Computed values

Sn$_{5}$Mn$_{3}$Pr$_{2}$ (Ibam) was studied in PBE, where its length of lattice vector a equals 10.69 Å, its cell length b equals 13.50 Å and its unit-cell parameter c equals 6.379 Å.
KMo2AgC2 (P-6m2) (+0.75% uniaxial strain along [0001]) was studied in PBE, where its length of lattice vector a equals 3.152 Å, its unit-cell parameter c equals 11.04 Å, its ρ equals 6.343 g/cm³, its ⟨d$_{NN}$⟩ equals 2.327 Å, its smallest first-neighbour distance of potassium equals 2.917 Å and its d$_{max}$ from K to its first coordination shell equals 3.152 Å.
VTaO$_{5}$ (C2/m) (+1% biaxial strain parallel to (001)) was studied in PBE, where its length of lattice vector a equals 8.231 Å, its cell length b equals 6.602 Å, its unit-cell parameter c equals 8.586 Å, its ρ equals 4.484 g/cm³, its ⟨d$_{NN}$⟩ equals 1.790 Å and its smallest first-neighbour distance of tantalum equals 1.837 Å.
Within r2SCAN+D3(BJ), PtSeS (P3m1) (+1.5% biaxial strain in the (0001) plane) is found to have a length of lattice vector a of 3.689 Å, a unit-cell parameter c of 15.09 Å, a ρ of 8.572 g/cm³, a ⟨d$_{NN}$⟩ of 2.459 Å, a smallest first-neighbour distance of sulfur of 2.421 Å and a d$_{max}$ from S to its first coordination shell of 2.431 Å.
Within PBEsol, a sheet of TiS2 is found to have a length of lattice vector a of 3.352 Å, a ⟨d$_{NN}$⟩ of 2.403 Å and a thickness between the outermost atoms of 2.848 Å.
Within PBEsol, Al4GaN5 (R3m) (-1.6% biaxial strain in the (0001) plane) is found to have a length of lattice vector a of 3.063 Å, a unit-cell parameter c of 38.36 Å, a ρ of 3.960 g/cm³, a ⟨d$_{NN}$⟩ of 1.884 Å, a smallest first-neighbour distance of gallium of 1.908 Å and a d$_{max}$ from Ga to its first coordination shell of 1.947 Å.
Within PBE, KLaTi2O6 (P4/mmm) is found to have a length of lattice vector a of 3.933 Å, a unit-cell parameter c of 7.886 Å, a ρ of 5.032 g/cm³ and a ⟨d$_{NN}$⟩ of 2.115 Å.
Cd$_{8}$Ni$_{3}$Ir$_{3}$ (C2/m) (+2.4% biaxial strain parallel to (010)) was studied in PBE, where its length of lattice vector a equals 9.687 Å, its cell length b equals 4.226 Å, its unit-cell parameter c equals 13.11 Å, its ρ equals 10.78 g/cm³, its ⟨d$_{NN}$⟩ equals 2.680 Å and its smallest first-neighbour distance of nickel equals 2.516 Å.
GaAuSTe (R3m) (pressurized to 1.5 GPa) was studied in PBE+D3(BJ), where its length of lattice vector a equals 4.164 Å, its unit-cell parameter c equals 19.83 Å, its ρ equals 7.133 g/cm³, its ⟨d$_{NN}$⟩ equals 2.392 Å, its smallest first-neighbour distance of gallium equals 2.235 Å and its d$_{max}$ from Ga to its first coordination shell equals 2.235 Å.
Tl$_{3}$In$_{3}$LuMg (P-4m2) (-0.5% biaxial strain parallel to (001)) was studied in PBEsol, where its length of lattice vector a equals 4.517 Å, its unit-cell parameter c equals 9.640 Å, its ρ equals 9.769 g/cm³, its ⟨d$_{NN}$⟩ equals 3.194 Å, its smallest first-neighbour distance of thallium equals 3.194 Å and its d$_{max}$ from Tl to its first coordination shell equals 3.335 Å.
orthorhombic tridymite (SiO2) (C2221) was studied in PBEsol, where its length of lattice vector a equals 4.982 Å, its cell length b equals 8.840 Å, its unit-cell parameter c equals 8.311 Å, its ρ equals 2.181 g/cm³, its ⟨d$_{NN}$⟩ equals 1.615 Å and its shortest interatomic distance involving Si equals 1.610 Å. As measured, SiO2 (C2221) has a = 5.034, b = 8.755, c = 8.212 Å (diffraction, on the paper's own axes) and a density of 2.26 g/cm³ (α-tridymite).
SnCrCaO$_{5}$ (C2/c) was studied in PBE+U, where its length of lattice vector a equals 7.023 Å, its cell length b equals 9.270 Å, its unit-cell parameter c equals 7.388 Å and its β angle of the conventional unit cell equals 115.5 °.
Within PBE, the hafnium niobium iridium oxide HfNbIr$_2$O$_8$ (C2/m) (uniaxially strained by -1% along [001]) is found to have a length of lattice vector a of 9.443 Å, a cell length b of 6.400 Å, a unit-cell parameter c of 4.640 Å, a ρ of 9.283 g/cm³, a ⟨d$_{NN}$⟩ of 2.020 Å and a smallest first-neighbour distance of oxygen of 2.000 Å.
Within PBE+D3(BJ), MoSeTe (P63mc) (+1% biaxial strain in the (0001) plane) is found to have a length of lattice vector a of 3.420 Å, a unit-cell parameter c of 13.11 Å, a ρ of 7.564 g/cm³, a ⟨d$_{NN}$⟩ of 2.603 Å, a smallest first-neighbour distance of tellurium of 2.716 Å and a d$_{max}$ from Te to its first coordination shell of 2.716 Å.
Within PBE, NbTiCaBaO$_{6}$ (P4mm) (pressurized to 5 GPa) is found to have a length of lattice vector a of 3.986 Å, a unit-cell parameter c of 7.964 Å, a ρ of 5.436 g/cm³, a ⟨d$_{NN}$⟩ of 2.118 Å, a smallest first-neighbour distance of barium of 2.819 Å and a d$_{max}$ from Ba to its first coordination shell of 2.899 Å.
Within PBEsol, NaAuH2O2 (Pm) is found to have a length of lattice vector a of 3.131 Å, a cell length b of 3.588 Å, a unit-cell parameter c of 5.874 Å, a ρ of 6.534 g/cm³, a ⟨d$_{NN}$⟩ of 1.445 Å and a β angle of the conventional unit cell of 102.0 °.